First-principles data

Within PET-MAD-S 1.6 (machine-learned potential), rock-salt NaCl (uniaxial [001] strain of +1%) is found to have a lowest optical phonon at the zone centre (negative if imaginary) of 158.4 cm⁻¹.

CsFLaN (R3m, No. 160) (uniaxial [112̄0] strain of +3%) was studied in HSE06@PBE, where its calculated band gap equals 2.4 eV.

As measured, SrSeO4 (P21/c) has a volume of 14.52 Å³/atom (diffraction). strontium selenate (F4̄3m, No. 216) was studied in revPBE+D3(BJ), where its volume equals 18 Å³/atom.

Within rSCAN, Se₄SiZr (P4̄m2, No. 115) (under 4 GPa) is found to have a density of states within about 0.2 eV of the Fermi level of 0.161 states/eV per atom.

A free-standing 2D crystal of hafnium ditelluride (in-plane strain: +3%, biaxial) was studied in SCAN (remark: without LO-TO splitting), where its top optical phonon equals 173 cm-1.

Cd₂CuO₄Zn (Pm, No. 6) was studied in SevenNet-0 (machine-learned potential), where its bulk modulus equals 99 GPa.

Within r2SCAN, AlInP₂ (P4̄m2, No. 115) is found to have a volume of 23 Å³/atom.

When InAs (F-43m) is measured, the longitudinal speed of sound is 4.28 km/s, the transverse speed of sound is 2.35 km/s and the Debye temperature is 248 K. Within revTPSS, NaCl-type indium(III) arsenide is found to have a longitudinal speed of sound in a polycrystal of 3.962 km/s, a transverse speed of sound in a polycrystal of 1.976 km/s and an elastic Debye temperature of 233.1 K.

BaClPSn (R3m, No. 160) was studied in PBEsol, where its hole mass (harmonic mean over directions) equals 0.853 m_e.

GeIrRu (P6₃/mmc, No. 194) was studied in PBEsol, where its volume equals 14 Å³/atom.

Experiment gives unstrained ThO2 (Fm-3m) a static permittivity of 18.9 (low-frequency dielectric measurement). Within r2SCAN, thorium oxide (Fm3̄m, No. 225) (+1% (001) biaxial strain) is found to have a static permittivity of 22.

AgScSb2O7 (I-4m2) (at 2.5 GPa) was studied in r2SCAN0, where its calculated smallest direct gap equals 1.808 eV.

BiGe₂LiO₆ (P4/mmm, No. 123) was studied in HSE06+D3(BJ), where its calculated smallest direct gap equals 3.389 eV.

Within PBE0@PBE, Al₂LaLuO₆ (I4̄2m, No. 121) is found to have a calculated band gap of 6.3 eV.

NbO₆SbSn₂ (P4/mmm, No. 123) was studied in LDA (remark: doubtful: it includes the strain energy of another functional's geometry), where its energy of formation equals -1.7 eV/atom.

Within PET-OMat-S (machine-learned potential), manganese mononitride (I4̄m2, No. 119) (+1.5% (001) biaxial strain) is found to have a volume of 10 Å³/atom.

Br₂HgNa (R3̄m, No. 166) was studied in PBEsol (remark: doubtful: it relaxed to a cell whose proportions differ from the given one's by over 8%), where its lowest optical phonon at the zone centre (negative if imaginary) equals 68.30 cm⁻¹.

Y3TaO7 (Cmcm) (at 8 GPa) was studied in PBEsol, where its hole mass (harmonic mean over directions) equals 1.820 m_e.

Within LDA, CrOPdSe (Pm, No. 6) is found to have a lattice constant a of 5.126 Å, a lattice constant b of 3.037 Å, a lattice constant c of 7.133 Å, a density of 7.797 g/cm³, a mean distance to the nearest neighbour of 2.059 Å and a β of the conventional cell of 103.5 °.

Within PBE, fcc iridium (Fm3̄m, No. 225) is found to have a density of states within about 0.2 eV of the Fermi level of 0.973 states/eV per atom and a mean Fermi velocity of 7.541 10⁵ m/s.

Within PBEsol+SOC, Mg4As2S (P-6m2) is found to have a volume of 26 Å³/atom.

N₅Nb₂Ta₂V (C2/m, No. 12) (under 3 GPa) was studied in PBE, where its volume equals 10 Å³/atom.

Within PBE+U, As₂Ca₂CoO₈ (C2/m, No. 12) is found to have a volume of 15 Å³/atom.

Nb4CrN5 (C2/m) was studied in HSE06, where its net moment equals 0.2 μB/atom.

Within PBE, wurtzite HgTe (P63mc) (+2.4% biaxial strain in the (11-20) plane, other dimensions held) is found to have an energy relative to the unstrained cell of 9.525 meV/atom and a mean in-plane stress, positive in tension of 1.642 GPa.

In experiments on unstrained SiC (R3m), the volume is 10.34 Å³/atom (diffraction). rock-salt silicon carbide (+3% (001) biaxial strain) was studied in PET-OMat-S (machine-learned potential), where its volume equals 9 Å³/atom.

Al₂InN₆Y₃ (P31m, No. 157) was studied in PBEsol, where its density equals 4.862 g/cm³, its mean distance to the nearest neighbour equals 2.021 Å, its lattice constant a equals 6.137 Å, its lattice constant c equals 5.440 Å and its mean distance from the Y site to its 4 nearest neighbours equals 2.200 Å.

Within PBE, NbSi₄Ti (C2/m, No. 12) (+1.5% (001) biaxial strain) is found to have a density of states within about 0.4 eV of the Fermi level of 0.425 states/eV per atom.

Ga₂KNaTe₄ (I422, No. 97) was studied in PBE, where its calculated smallest direct gap equals 0.568 eV.

Within PBE, La2NiIn5Ga5 (I-4m2) is found to have a density of states within about 0.4 eV of the Fermi level of 0.388 states/eV per atom.

Within revTPSS, GeMg₄N₈Si₂Sn (P1, No. 1) is found to have a calculated band gap of 2.7 eV.

Within PBEsol, GaAlPSb (R3m) (-2.25% biaxial strain in the (0001) plane) is found to have a strain normal to the (0001) plane of 1.154 %.